Simulation summary

ScAg2Ga (Fm-3m); PET-OMAD-S (machine-learned potential) (remark: without LO-TO splitting); highest zone-center phonon frequency: 215 cm⁻¹
antifluorite dimagnesium stannide (No. 225), +1.5% biaxial strain in the (001) plane; PBEsol (remark: without LO-TO splitting); highest zone-center phonon frequency: 220 cm⁻¹ [measured: unstrained Mg2Sn (antifluorite, Fm-3m): highest zone-centre phonon = 221 cm⁻¹ (ceramic, 300 K, Raman spectroscopy)]
NaCl-type potassium bromide; PBEsol (remark: without LO-TO splitting); highest zone-center phonon frequency: 112 cm⁻¹ [measured: KBr (Fm-3m): highest zone-centre phonon = 115 cm⁻¹ (film, far-infrared transmission)]
hexagonal CdS (cadmium monosulfide) (No. 194); PET-OMAD-S (machine-learned potential) (remark: without LO-TO splitting); highest zone-center phonon frequency: 263 cm⁻¹ [measured: CdS (F-43m): highest zone-centre phonon = 246 cm⁻¹ (film, 4.1 nm, 100 K, in situ resonant Raman)]
hexagonal Au2AgSn (No. 187); PBEsol (remark: without LO-TO splitting); highest zone-center phonon frequency: 166 cm⁻¹
trigonal ordered In0.5Al0.5P0.5As0.5 (No. 156), +2.4% biaxial strain in the (0001) plane; PBEsol (remark: without LO-TO splitting); highest zone-center phonon frequency: 400 cm⁻¹
TiRhAl2 (P4/mmm); r2SCAN (remark: without LO-TO splitting); highest zone-center phonon frequency: 394 cm⁻¹
tetragonal InBP2 (No. 115); PBEsol (remark: without LO-TO splitting); highest zone-center phonon frequency: 637 cm⁻¹
ZrSiC2 (R3m); SevenNet-l3i5 (machine-learned potential) (remark: without LO-TO splitting); highest zone-center phonon frequency: 735 cm⁻¹
tetragonal Ca2ZnN2 (No. 139), +0.8% biaxial strain in the (001) plane; PBEsol (remark: without LO-TO splitting); highest zone-center phonon frequency: 683 cm⁻¹
B3N2P (I-4m2); PBE (remark: without LO-TO splitting); highest zone-center phonon frequency: 1021 cm⁻¹
trigonal HgZn2S3 (No. 156); PBEsol (remark: without LO-TO splitting); highest zone-center phonon frequency: 335 cm⁻¹
rock salt yttrium monoselenide; SevenNet-0 (machine-learned potential) (remark: without LO-TO splitting); highest zone-center phonon frequency: 178 cm⁻¹
InP (indium monophosphide), at 4 GPa; LDA (remark: without LO-TO splitting); highest zone-center phonon frequency: 323 cm⁻¹ [measured: InP (zincblende, F-43m) at ambient pressure: highest zone-centre phonon = 308.2 cm⁻¹ (4.2 K, quoted from earlier work)]
D03 copper(I) antimonide; PBEsol (remark: without LO-TO splitting); highest zone-center phonon frequency: 152 cm⁻¹
rutile magnesium difluoride, -1% uniaxial strain along [001]; PBEsol (remark: without LO-TO splitting); highest zone-center phonon frequency: 506 cm⁻¹ [measured: unstrained MgF2 (P42/mnm): highest zone-centre phonon = 515 cm⁻¹ (polarized Raman scattering at room temperature)]